formula  symmetry  expt.  functional  calculated VBM–CBM gap [eV]
Mg2Ga4Al  I4/mmm  -  DFT (r2SCAN)  0.0
CuAuInAlTe4  I-4  -  DFT (r2SCAN)  0.3
ScNb3O6  P6_322  -  hybrid DFT (HSE06)  1.9
Zn2(SeO3)F2  Pnma  -  hybrid DFT (HSE06)  6.1
Zn2SnSiAs4  I-42m  -  hybrid DFT (HSE06)  0.8
Ba2SrTeO6  C2/m  -  hybrid DFT (HSE06)  5.3
Cs(OF2)(PF6)  P-1  -  r²SCAN+rVV10  4.2
CaAg2Si2  Pmma  -  DFT (r2SCAN)  0.0
CaGeTe2  Pm  -  hybrid DFT (HSE06)  1.3
La4O4(SeO3)Se  P-1  -  hybrid DFT (HSE06)  3.8
CuSi2BAs4  I-4  -  DD-r²SCANH with spin-orbit coupling  0.7
Na2TlW2Mo2O12  Cm  -  DFT (r2SCAN)  0.1
ZnIn2SnP4  I-4  -  G0W0 with spin-orbit coupling  1.5
BaTeF6  P2_1/m  -  DFT (r2SCAN)  5.4
Nb3Sb2Te5  I-43m  -  DFT (r2SCAN)  1.1
Hg11ZnS12  P1  -  hybrid DFT (HSE06)  2.5
TiNb2Al  Ama2  -  DFT (r2SCAN)  0.0
PbBe15O16  P3  -  hybrid DFT (HSE06)  5.1
LiNb3O8  P21/c  band gap 3.89 eV (powder, optical absorption edge)  r²SCANh  4.5
Th3Sb4  I-43d  -  G0W0 with spin-orbit coupling  0.0
SrLa3Te4  Pm-3m  -  DFT (r2SCAN)  0.0
Mg2CdSeS2  Cmc21  -  G0W0 with spin-orbit coupling  4.1
CaPbSnTe3  I4mm  -  hybrid DFT (HSE06)  1.1
Mg5Sn3(CN2)2N6  R-3m  -  DD-r²SCANH with spin-orbit coupling  4.0